Computed values

W2S3Se, nanosheet by PBE+SOC (remark: doubtful) => conduction band minimum below the vacuum level 3.9 eV
LaYAl2O6 (P4/mmm), at 4.5 GPa by HSE06@PBE => computed energy band gap 4.9 eV
BaCu (P63/mmc) by MACE-MPA-0 (machine-learned potential) => formation energy -0.1 eV atom⁻¹
YNiGa4 (Cmcm) by DFT-PBE => length of lattice vector a 4.109 Å, unit cell dimension b 15.32 Å, c-axis lattice parameter 6.592 Å
SnGeSe2, nanosheet, +1% uniaxial strain along a shortest lattice vector by rev-vdW-DF2 (remark: doubtful: the k-points may have missed a band edge, or a crossing of bands) => computed lowest direct band-gap energy E_dir 1.224 eV
MgTi2O4 (Fd-3m) by DFT (r2SCAN) (remark: doubtful) => isotropic aggregate V_P 7.967 km s⁻¹, polycrystalline transverse sound velocity 3.766 km s⁻¹, θ_D from the mean sound velocity 569.1 K
Ir2TlPb2 (P-3m1), -1.2% uniaxial strain along [0001] by PET-OMat-S (machine-learned potential) => strain energy per atom 0.329 meV per atom, σ_uniaxial (tensile > 0) -0.361 GPa
CrAlF5 (Immm) by DFT-PBEsol => atomic volume 12 Å³ per atom
zinc chromite (I41/amd) by DFT-PBEsol => ρ 5.489 g cm⁻³, average nearest-neighbor distance ⟨d_NN⟩ 1.958 Å, length of lattice vector a 5.889 Å, c-axis lattice parameter 8.144 Å, mean bond length between the Zn site and its 4 nearest neighbours 1.950 Å [expt.: a = 5.889, c = 8.317 Å (6.9 K, synchrotron X-ray powder diffraction); ZnCr2O4 (Fd-3m): density 5.29 g/cm³ (298 K)]
ZrSnSe4 (P-3m1) by DFT (LDA) (remark: doubtful: it includes the strain energy of another functional's geometry) => formation energy -0.8 eV atom⁻¹
La2Ni2I (P-6m2), -2.25% biaxial strain in the (11-20) plane by DFT-PBEsol => length of lattice vector a 4.023 Å, c-axis lattice parameter 8.510 Å, ρ 7.095 g cm⁻³, average nearest-neighbor distance ⟨d_NN⟩ 2.775 Å, shortest I–X distance (X in the first shell) 3.392 Å, maximum first-shell bond length around iodine 3.393 Å [expt.: unstrained La2Ni2I (P-6m2): a = 4.139, c = 8.814 Å (296 K, X-ray diffraction)]
YSc2In3N6 (Cm) by DFT-PBEsol => formation energy -0.9 eV atom⁻¹
AuCu2Pt (F-43m) by SevenNet-l3i5 (machine-learned potential) => atomic volume 15 Å³ per atom
sodium bromide (Cmcm) by DFT (r2SCAN) => m_e* 0.35 m_0
LuBiAl2O6 (R3) by SCAN => computed lowest direct band-gap energy E_dir 3.339 eV
Mg3PAs (Cmme) by DFT-PBEsol => atomic volume 22 Å³ per atom
MoCrC2 (P63/mmc), -1% biaxial strain in the (0001) plane by DFT-PBEsol (remark: doubtful: the average over energy may be far from the value at the Fermi level itself, and can even change the other way) => density of electronic states g(E) within roughly 0.2 eV on either side of the Fermi level 0.308 states/eV per atom
Ag3Cu3In2 (Pm) by DFT (LDA) => atomic volume 15 Å³ per atom
In2TaNb3Ge4Sb2 (I4mm) by WC => density of electronic states g(E) within roughly 0.4 eV on either side of the Fermi level 0.548 states/eV per atom
Cr2WVN4 (P3m1) by PW91 (remark: doubtful: it includes the strain energy of another functional's geometry) => formation energy -0.8 eV atom⁻¹
wurtzite cadmium(II) telluride (P63mc) by DFT-PBE => bulk modulus K 35 GPa [expt.: CdTe (zincblende, F-43m): bulk modulus 42.5 GPa (ultrasonic)]
CaIn (Pm-3m) by PW91 => density of electronic states g(E) within roughly 0.2 eV on either side of the Fermi level 0.491 states/eV per atom, ⟨v_F⟩ 8.916 10⁵ m/s
Ag4Cr3FeO8 (R-3m) by DFT (r2SCAN) => maximum atom-resolved spin moment 4.080 μ_B
TiZrO4 (R-3m) by DFT-PBEsol => m_e* 0.92 m_0